Calculated properties

Compound, Space group, Case, measured, Functional, Remark, Result
monoclinic Zn23Pd3, #6, -, -, RPBE, −0.51 eV and −0.54 eV on other faces, adsorption energy of CO by RPBE -0.12 eV
orthorhombic AlCu (111) surface, #51, -, -, r2SCAN, -, work function 4.52 eV
monoclinic V5Ag6TlF36, #12, -, -, HSE06, -, computed band gap 0.83 eV
orthorhombic WNa5SbSe8 (100) surface, #43, -, -, r²SCAN+rVV10, -, surface energy 0.30 J/m2
GdSn3, Pm-3m, -, -, r2SCAN, -, largest atomic moment 7.13 μB; magnetisation 0.00 T; size of the spin polarisation at Fermi level 0.00 %; lead of parallel spins over the best other order -27 meV per magnetic atom
monoclinic V3AlSr8O16, #12, -, -, r²SCAN+U, -, bulk modulus 136 GPa
Hf3Al3C, Fd-3m, -, -, r2SCAN, -, energy of the cheapest swap of two unlike atoms 2.77 eV
cubic Al2CuLi, #216, -, -, PBEsol, -, formation energy -0.09 eV/atom
orthorhombic Al6Fe5, #71, -, -, r2SCAN, -, formation energy -0.20 eV/atom
orthorhombic Ta2Ti22O49, #25, -, -, r²SCAN+U, the crystal is unstable, energy to give off O2 1.07 eV per molecule
PdIn, P6/mmm, interstitial H, -, r2SCAN, -, binding energy of one added H atom -0.60 eV; volume that one added H atom takes up 3.9 Å³; change of the cell's net moment with one H atom added 0.00 μB
Ca2Ge3O8, C2/m, -, -, HSE06, -, net magnetic moment 0.00 μB/atom
half-Heusler RuZrSb, -, compare: mixture, -, BEEF-vdW, -, formation energy in BEEF-vdW -0.509 eV per atom; spread of the formation energy over BEEF-vdW's ensemble 0.147 eV per atom; spread of the energy above the mixture of its competing phases 78 meV per atom; share of the ensemble in which it lies below the mixture of its competing phases 12 %
tetragonal Zn4Sb2Te3 (001) surface, #141, -, -, r²SCAN+rVV10, -, surface energy 0.56 J/m2
triclinic ordered Ga0.5Al1.5Te3, #1, Br at the Te position, -, the study of a defect in HSE06 (with r²SCAN+rVV10's lattice and size correction), -, "Br's donor level below the conduction-band bottom, by HSE06 0.76 eV; defect's acceptor level by HSE06, above the valence-band top 0.91 eV; defect's deepest level by HSE06, from the nearer band edge 0.76 eV"
tetragonal AgAc3S2, #129, -, -, r²SCAN+rVV10, -, density 7.74 g/cm³; cohesive energy 4.97 eV/atom; states at Fermi level 0.614 per eV per atom
monoclinic CuNd2CsSe4, #12, -, -, HSE06, -, density 5.60 g/cm³; energy above competing phases 45 meV/atom
monoclinic Sn4Ag3Na2K3O12, #12, -, -, r2SCAN, -, density 5.61 g/cm³; energy above competing phases -3 meV/atom; cohesive energy 4.08 eV/atom
monoclinic yttrium oxide, -, -, Y2O3 (Ia-3): volume 14.87 Å³/atom (diffraction), r²SCAN0, -, volume 13.6 Å³/atom
orthorhombic SnCaBa, #62, -, -, r2SCAN, -, shear modulus 20 GPa; Young's modulus 48 GPa
tetragonal ordered Li3Sb0.5As0.5, #141, -, -, "the study of doping limits (r²SCAN, against HSE06's band edges)", -, p-type doping limit above the valence-band top -0.55 eV; n-type doping limit below the conduction-band bottom 0.24 eV
monoclinic Y8CuSc7O32, #8, -, -, HSE06, -, computed band gap 1.73 eV
orthorhombic ThYSi2, #63, -, -, r2SCAN, -, net magnetic moment 0.00 μB/atom
tetragonal ordered Hf0.5Ti0.5Ga2 (118) surface, #119, -, -, r2SCAN, -, work function 4.25 eV
tetragonal In2Mn5N5, #139, -, -, r2SCAN, -, net magnetic moment 0.00 μB/atom
ZrGe2, Fddd, dilute Ga solute, -, r2SCAN, -, heat of solution of Ga on Ge's site 0.17 eV; heat of solution of Ga on Ge's site at saturation 0.82 eV; change of volume by one atom of Ga on Ge's site 1.2 Å³
RbAgTe, P-1, -, -, r²SCAN+rVV10, -, volume 35.2 Å³/atom
tetragonal barium peroxide, -, -, density 5.43 g/cm³ (tetragonal), HSE06, -, computed least direct gap 3.72 eV; computed band gap with spin-orbit coupling 3.71 eV; density 5.66 g/cm³; energy above competing phases -205 meV/atom
orthorhombic ordered In0.25Al0.75N (210) surface, #31, -, -, r2SCAN, -, surface energy 2.07 J/m2
γ-bismuth tungstate, -, -, "volume 13.53 Å³/atom (296 K, diffraction)", r2SCAN, -, volume 13.9 Å³/atom
wurtzite CdTe, P63mc, -, "CdTe (zincblende, F-43m): formation enthalpy -22.1 kcal/mol", HSE06+D3, -, formation energy -0.47 eV/atom
rhombohedral Bi4TeSe4S (10-14) surface, #166, -, -, r²SCAN+rVV10, -, surface energy 0.44 J/m2